First-principles data

## RbTlIn$_2$S$_4$ (P4/mcc)
DFT-HSE06 results
calculated energy band gap: 2.79 eV

## AgAlSi2P4 (I-42m)
HSEsol results
calculated energy band gap: 1.31 eV

## AgO (Pm$\bar{3}$n)
DFT-PBE results
calculated energy band gap: 0.00 eV
lab value: AgO (P21/c): band gap = 1.1 eV (upper end of a quoted experimental range)

## PbBiSe2F (Pnma)
DFT-HSE06 results
calculated energy band gap: 1.77 eV

## GaGe$_2$ (Imm2)
DFT-r2SCAN results
calculated energy band gap: 0.00 eV

## Na2Al2O(BO3)2 (P312)
r²SCAN+U results
calculated energy band gap: 5.02 eV

## Bi2As2TeS5 (P-1)
r²SCAN+D4 results
calculated energy band gap: 1.60 eV

## ZrMnNi$_4$ (F$\bar{4}$3m)
DFT-r2SCAN results
calculated energy band gap: 0.00 eV